DFT results

Within DFT-HSE06, LaCu5 (space group #216) is found to have a volume of 16 Å³ per atom. CaK2Se2 (space group #164) (-0.8% biaxial strain in the (10-10) plane) was studied in DFT-r2SCAN, where its volume equals 31 Å³ per atom. TaTiNb4Ge4 (space group #83) (+2.25% biaxial strain in the (110) plane) was studied in DFT-PBEsol, where its volume equals 17 Å³ per atom. Within SevenNet-l3i5 (machine-learned potential), Sc3Y2Ga2N7 (space group #160) (-1.2% biaxial strain in the (0001) plane) is found to have a volume of 12 Å³ per atom. Within DFT-PBEsol, Cr2Pd3Pt3 (space group #69) (spins alternating (100) planes) is found to have a volume of 14 Å³ per atom. Within GFN1-xTB (tight binding), B7N3As2Sb2 (space group #160) is found to have a volume of 11 Å³ per atom. delta-VPO5 was studied in DFT-PBEsol, where its volume equals 13 Å³ per atom. Experimentally, VPO5 (Pnma) has a volume of 11.87 Å³/atom (diffraction). Within DFT-r2SCAN, ZnSnH6 (space group #148) is found to have a volume of 10 Å³ per atom.